Computed values

* CrMn2AsO7 (space group Cm): PBE+U a 6.439 Å, lattice parameter b 8.842 Å, c-axis lattice parameter 4.991 Å, lattice parameter β (conventional cell) 101.0 deg
* CdI2-type hafnium diselenide, (0001)-plane biaxial strain: +3%, cell clamped out of plane: PBE+D3(BJ) calculated band gap E<sub>g</sub> 0.46 eV; vs lab value: unstrained HfSe2 (1T octahedral layered, P-3m1): band gap = 1.13 eV
* silver selenide (space group Fm-3m), -1.2% (001) biaxial strain: PET-OMAD-S (machine-learned potential) (remark: without LO-TO splitting) highest optical phonon frequency at Γ 93 cm^-1
* ordered In<sub>0.5</sub>Al<sub>0.5</sub>P (space group P-4m2), -0.5% (001) biaxial strain: PET-OMAD-S (machine-learned potential) volume 22.7 Å³/atom
* intermetallic MnCo<sub>2</sub>Ni (space group P4/mmm): MACE-MPA-0 (machine-learned potential) elastic stiffness coefficient c<sub>44</sub> 129.2 GPa, ν<sub>VRH</sub> 0.269, isotropic aggregate V<sub>P</sub> 5.915 km/s, aggregate shear-wave velocity V<sub>S</sub> 3.325 km/s, elastic Debye temperature θ<sub>D</sub> 489.9 K
* Heusler MgNi<sub>2</sub>In, -1.5% (001) biaxial strain: DFT (PBE) calculated band gap E<sub>g</sub> 0.00 eV
* fcc cobalt: DFT (PBEsol) (remark: doubtful) mass per unit volume 9.427 g cm⁻³; vs lab value: density = 8.7 g/cm³ (β, fcc (A1), 291 K)
* ordered Ga<sub>0.75</sub>Al<sub>0.25</sub>As<sub>0.75</sub>Sb<sub>0.25</sub> (space group Pmm2): PET-OMAD-S (machine-learned potential) B<sub>0</sub> 58 GPa